{"compound": "trigonal Zn₄SSe₂Te", "space_group": "P3m1", "method": "Stillinger-Weber (force field)", "average volume per atom [Å³/atom]": 24}
{"compound": "orthorhombic Li₂Ge₂O₅", "space_group": "Ccc2", "method": "DFT (LDA)", "average volume per atom [Å³/atom]": 12}
{"compound": "monoclinic HfSnS₂Se₂", "space_group": "P2/m", "method": "PBE+D3(BJ)", "average volume per atom [Å³/atom]": 24}
{"compound": "monoclinic Pb₆Sn₄SeS₃Te₆", "space_group": "C2", "method": "MACE-MPA-0 (machine-learned potential)", "average volume per atom [Å³/atom]": 32}
{"compound": "rhombohedral In₂GaAlSe₆ (indium gallium aluminum selenide)", "space_group": "R3", "method": "PET-OMAD-S (machine-learned potential)", "average volume per atom [Å³/atom]": 23}
{"compound": "xenotime-type ScAsO₄", "method": "SevenNet-l3i5 (machine-learned potential)", "average volume per atom [Å³/atom]": 12}
{"compound": "tetragonal La₂MnFeSi₂ (lanthanum manganese iron silicide)", "space_group": "P4̄m2", "method": "PET-OMat-S (machine-learned potential)", "average volume per atom [Å³/atom]": 21}
{"compound": "tetragonal RuPdNiSi₆ (ruthenium palladium nickel silicide)", "space_group": "I4mm", "method": "DFT-PBE", "average volume per atom [Å³/atom]": 15}
{"compound": "trigonal Pt₃AuBi₂Sn₂ intermetallic", "space_group": "P3m1", "method": "DFT-PBE", "average volume per atom [Å³/atom]": 23}
{"compound": "orthorhombic ZrTi₂N₃ (zirconium titanium nitride)", "space_group": "Immm", "method": "DFT-PBE", "average volume per atom [Å³/atom]": 11}
{"compound": "trigonal Ga₂AlN₃ (gallium aluminum nitride)", "space_group": "P3m1", "method": "DFT-PBE", "average volume per atom [Å³/atom]": 11}
{"compound": "tetragonal NaLiCu₂TiSe₄", "space_group": "P4̄2m", "method": "DFT-PBEsol", "average volume per atom [Å³/atom]": 23}
{"compound": "ZnLa2O4", "space_group": "I4/mmm", "method": "DFT-PBEsol", "average volume per atom [Å³/atom]": 14}
{"compound": "trigonal GeSi₃", "space_group": "P3m1", "method": "DFT-PBEsol", "average volume per atom [Å³/atom]": 21}
{"compound": "CsK3F4", "space_group": "Pm-3m", "method": "DFT-PBEsol", "average volume per atom [Å³/atom]": 21}
{"compound": "full-Heusler Ni₂MnSn", "method": "SevenNet-0 (machine-learned potential)", "average volume per atom [Å³/atom]": 14, "lab value": "volume 13.85 Å³/atom (diffraction)"}
{"compound": "orthorhombic In₃P₂Sb", "space_group": "C222₁", "method": "PET-MAD-S 1.6 (machine-learned potential)", "average volume per atom [Å³/atom]": 28}
{"compound": "monoclinic In₃AlP₂As₂", "space_group": "Pm", "method": "DFT-PBE", "average volume per atom [Å³/atom]": 26}
{"compound": "monoclinic ZrSiGeO₆", "space_group": "P2", "method": "rigid-ion Morse (force field)", "average volume per atom [Å³/atom]": 19}
{"compound": "orthorhombic Ta₂O₅ (tantalum oxide)", "space_group": "Pmmn", "method": "DFT-r2SCAN", "average volume per atom [Å³/atom]": 14, "lab value": "Ta2O5 (Pmmm): volume 12.73 Å³/atom (diffraction)"}
{"compound": "orthorhombic HfZrAl₆ intermetallic", "space_group": "Cmcm", "method": "DFT-PBE", "remark": "doubtful: it relaxed to a cell whose proportions differ from the given one's by over 8%", "average volume per atom [Å³/atom]": 17}
{"compound": "rhombohedral GaAlNP", "space_group": "R3m", "method": "DFT (LDA)", "average volume per atom [Å³/atom]": 15}
{"compound": "LaOH", "space_group": "P4/nmm", "method": "DFT-PBE", "average volume per atom [Å³/atom]": 16}
{"compound": "rhombohedral Ga₂O₃ (gallium oxide)", "space_group": "R3̄", "method": "MACE-MPA-0 (machine-learned potential)", "average volume per atom [Å³/atom]": 10, "lab value": "Ga2O3 (C2/m): volume 10.44 Å³/atom (273 K, diffraction)"}